DFT results

As measured, GaAs (F-43m) has a volume of 22.59 Å³/atom (diffraction).
Task: estimate the SCAN result for zinc-blende gallium arsenide.
Answer: volume per atom 23 A^3/atom